According to B3LYP, trigonal AlCaLiF6 (space group P-31c, trigonal) has a lattice constant a of 5.039 Å and a lattice constant c of 9.739 Å. Experiment gives it a = 4.996, c = 9.636 Å (AlCaLiF6 type).
At the HSEsol level, cubic perovskite TiCaO3 shows a calculated least direct gap of 3.91 eV. In the lab, TiCaO3 (orthorhombic perovskite, Pnma) shows a smallest direct gap of 3.5 eV (Gamma-Gamma, approximate).
At the HSE06 level, monoclinic Rb4GeP4S12 (space group C2/c, monoclinic) (on the r2SCAN+rVV10 structure) shows a calculated band gap of 3.18 eV. Experiment gives Rb4GeP4S12 (monoclinic) a band gap of 3.0 eV.
At the revPBE level, CsCl-type NiTi shows an isotropic shear modulus of 30.3 GPa, an isotropic Young's modulus of 85.2 GPa, an isotropic Poisson's ratio of 0.406, an elastic constant C11 of 172 GPa, an elastic constant C12 of 142 GPa and an elastic constant C13 of 142 GPa. In the lab, NiTi (Pm-3m) shows a Young's modulus of 83 GPa (austenite, approximate value), a Poisson's ratio of 0.33 (austenite), a C11 of 180 GPa (B2) and a C12 of 150 GPa (B2). In the lab, NiTi (phase not stated) shows a shear modulus of 27 GPa (parent (austenite) phase).
According to r²SCAN, C15 Pt2Nd has an energy of formation of -1.14 eV per atom. Measurements on it find a formation enthalpy of -293.8 kJ/mol (powder, direct synthesis calorimetry).
At the LAK level, 3R-CrCuO2 shows a volume of 11.4 Å³ per atom. In experiments on CrCuO2 (R-3m), the volume is 10.91 Å³/atom (diffraction).
According to vdW-DF3-opt2, antifluorite Na2S (space group Fm-3m) has an energy of formation of -1.14 eV per atom. As measured, Na2S (Fm-3m) has a formation enthalpy of -373.2 kJ/mol, or -1.289 eV/atom (298 K).
According to revPBE, cubic Mo (space group Im-3m, cubic) has a volume of 15.9 Å³ per atom. As measured, it has a volume of 15.59 Å³/atom (diffraction).
At the vdW-DF3-opt2 level, C15 V2Zr (space group Fd-3m, cubic) shows a lattice constant a of 7.290 Å. As measured, V2Zr (Fd-3m) has a = 7.439 Å (C15).
At the r²SCANh level, CsCl-type TlBr shows an isotropic shear modulus of 10.3 GPa, an isotropic Young's modulus of 27.0 GPa, an isotropic Poisson's ratio of 0.316, an elastic constant C11 of 42.3 GPa, an elastic constant C12 of 15.6 GPa and an elastic constant C13 of 15.6 GPa. When TlBr (Pm-3m) is measured, the shear modulus is 8.9 GPa, the Young's modulus is 24 GPa, the Poisson's ratio is 0.32, the C11 is 37.6 GPa (cubic, single crystal, 298 K) and the C12 is 14.8 GPa (single crystal, 293 K, ultrasonic).
At the r²SCAN+rVV10 level, CoTiO3 (space group R-3) shows a cohesive energy of 6.21 eV per atom.
At the optB88-vdW level, kyawthuite (BiSbO4) shows a calculated band gap of 2.58 eV.
According to MS2, c-BN has a volume of 5.8 Å³ per atom. In experiments on BN (F-43m), the volume is 5.91 Å³/atom (diffraction).
According to r²SCAN+D3, fcc Pt has a lattice constant a of 3.922 Å. Measurements on it find a = 3.923 Å (face-centered cubic).
According to LDA, tetragonal LaB4 (space group P4/mbm, tetragonal) has a volume of 10.7 Å³ per atom. When it is measured, the volume is 11.21 Å³/atom (diffraction).
According to r²SCAN+D4, monoclinic VLaI5O16 (space group P2_1/c, monoclinic) has a spin moment of V of 0.70 μB.
At the r²SCAN0 level, scheelite-type MoBaO4 (space group I4_1/a, tetragonal) shows an electronic permittivity of 3.16.
At the r²SCANh level, wurtzite AlN (space group P63mc) shows a highest phonon at Γ with LO-TO splitting of 937 cm⁻¹. Experiment gives it a zone-centre LO phonon of 888 cm⁻¹ (wurtzite, 298 K, A1, Raman scattering).
At the vdW-DF-cx level, monoclinic CaB3O3(OH)5·4H2O (space group P2_1/c, monoclinic) (remark: it relaxed far from the starting structure) shows an elastic constant C33 of 50.8 GPa, an elastic constant C44 of 24.6 GPa and an elastic constant C66 of 19.0 GPa.
According to HLE17, pyrite-type PtSb2 (space group Pa-3) (on the r2SCAN structure) has a calculated band gap of 0.00 eV. Experimentally, it has a band gap of 0.1 eV (pyrite, indirect, optical absorption).
At the r²SCAN level, orthorhombic V2Ni3O8 (space group Cmce, orthorhombic) shows an isotropic shear modulus of 71.7 GPa, an isotropic Young's modulus of 185 GPa, an isotropic Poisson's ratio of 0.289, an elastic constant C11 of 233 GPa, an elastic constant C12 of 98.0 GPa and an elastic constant C13 of 96.0 GPa.
At the r²SCAN+rVV10, corrected for spin-orbit coupling level, alpha-ThC2 (space group C2/c, monoclinic) shows an energy of formation of -0.40 eV per atom. In the lab, ThC2 (C2/c) shows a formation enthalpy of -117.2 kJ/mol, or -0.4049 eV/atom (monoclinic, 298 K).
According to vdW-DF3-opt2, B2 CsBr has a longitudinal speed of sound of 2.63 km/s, a transverse speed of sound of 1.53 km/s and a Debye temperature of 150 K. In the lab, it shows a longitudinal speed of sound of 2.478 km/s (CsCl type, single crystal, 298 K, Hill average of single-crystal constants, ultrasonic pulse), a transverse speed of sound of 1.413 km/s (CsCl type, single crystal, 286 K, Hill average of single-crystal constants, ultrasonic pulse) and a Debye temperature of 136.6 K (CsCl structure, 300 K, from elastic constants, Hill average of single-crystal constants).
At the revPBE+D3 level, kesterite ZnCu2GeS4 (space group I-4, tetragonal) shows a volume of 18.1 Å³ per atom.